DFT results

According to r²SCANh, DyBi2O4Cl (space group P4/mmm) has a formation energy per atom of -2.2 eV atom⁻¹.
According to B3LYP, CdAlBiTe (space group R3m) has a formation energy per atom of -0.4 eV atom⁻¹.
According to r2SCAN meta-GGA, lithiated spinel LiTiO2 has a formation energy per atom of -2.8 eV atom⁻¹.
At the HSE06 hybrid DFT level, Zr2TiO6 (space group P42/mnm) shows a formation energy per atom of -3.4 eV atom⁻¹.
According to HSE06 hybrid DFT, Ga2AlAsTe3 (space group Cm) has a formation energy per atom of -0.4 eV atom⁻¹.
According to r²SCAN+U+rVV10, Y2MoO6 (space group C2/c) has a formation energy per atom of -3.2 eV atom⁻¹.
According to r2SCAN meta-GGA, Sc2TiN3 (space group I4/mmm) has a formation energy per atom of -2.1 eV atom⁻¹.
At the r2SCAN meta-GGA level, CrSi2-type TaGe2 shows a formation energy per atom of -0.2 eV atom⁻¹.
At the HSE06 hybrid DFT level, ordered AlSb0.125As0.875 (space group F-43m) shows a formation energy per atom of -0.6 eV atom⁻¹.
At the r2SCAN meta-GGA level, SrCa2Si2As4 (space group C2/c) shows a formation energy per atom of -1.0 eV atom⁻¹.
At the r2SCAN meta-GGA level, ScP3O9 (space group Cc) shows a formation energy per atom of -2.7 eV atom⁻¹.
According to r2SCAN meta-GGA, CaLaAgF6 (space group P3) has a formation energy per atom of -3.7 eV atom⁻¹.
In experiments on Na2Ti6O13 (C2/m), the formation enthalpy is -6320 kJ/mol (powder, 298.15 K, hydrofluoric acid solution calorimetry). According to r2SCAN meta-GGA, Na2Ti6O13 (space group C2/m) has a formation energy per atom of -3.2 eV atom⁻¹.
According to r²SCAN+rVV10, Co8Pt3 (space group C2/m) has a formation energy per atom of -0.1 eV atom⁻¹.
According to r2SCAN meta-GGA, Y2AsO (space group R-3m) has a formation energy per atom of -2.2 eV atom⁻¹.
At the r2SCAN meta-GGA level, Li2CuIn (space group F-43m) shows a formation energy per atom of -0.2 eV atom⁻¹.
At the r2SCAN meta-GGA level, RbNb4HO5 (space group P4/mmm) shows a formation energy per atom of -2.1 eV atom⁻¹.
At the r2SCAN meta-GGA level, NaI3O8 (space group P-4) shows a formation energy per atom of -0.5 eV atom⁻¹.
At the PBE0 level, BaSr2O3 (space group P-3m1) shows a formation energy per atom of -2.7 eV atom⁻¹.
At the r²SCAN+U level, Mn3Cr2Si3O12 (space group Ia-3d) shows a formation energy per atom of -2.6 eV atom⁻¹.
According to r2SCAN meta-GGA, Zr3NbC4 (space group Pm-3m) has a formation energy per atom of -0.9 eV atom⁻¹.
At the r2SCAN meta-GGA level, PtSnO4 (space group P2/m) shows a formation energy per atom of -1.2 eV atom⁻¹.
At the r²SCAN+rVV10 level, ordered Mg0.5Hg0.5SiP2 (space group I-4) shows a formation energy per atom of -0.3 eV atom⁻¹.
According to r²SCANh, Bi3AlO6 (space group Cmc21) has a formation energy per atom of -1.7 eV atom⁻¹.
Experimentally, Mg2V2O7 (triclinic, P-1) has a formation enthalpy of -2835.9 kJ/mol (298 K). At the HSE06 hybrid DFT level, Mg2V2O7 (space group C2/c) shows a formation energy per atom of -2.6 eV atom⁻¹.
According to r2SCAN meta-GGA, CaPb2O3 (space group Pnma) has a formation energy per atom of -1.8 eV atom⁻¹.
According to r2SCAN meta-GGA, Ca2ZnO3 (space group Cmc21) has a formation energy per atom of -2.6 eV atom⁻¹.
At the r2SCAN meta-GGA level, lacunar spinel AlMo4S8 (space group F-43m) shows a formation energy per atom of -1.0 eV atom⁻¹.
According to r²SCAN+rVV10, Cu2ZnSiTe4 (space group I-4) has a formation energy per atom of -0.2 eV atom⁻¹.
According to r2SCAN meta-GGA, Nb3Mo (space group Fm-3m) has a formation energy per atom of -0.1 eV atom⁻¹.
At the r2SCAN meta-GGA level, DyCuSn2 (space group Cmcm) shows a formation energy per atom of -0.4 eV atom⁻¹.
At the r2SCAN meta-GGA level, Y5Ga3 (space group P63/mcm) shows a formation energy per atom of -0.6 eV atom⁻¹.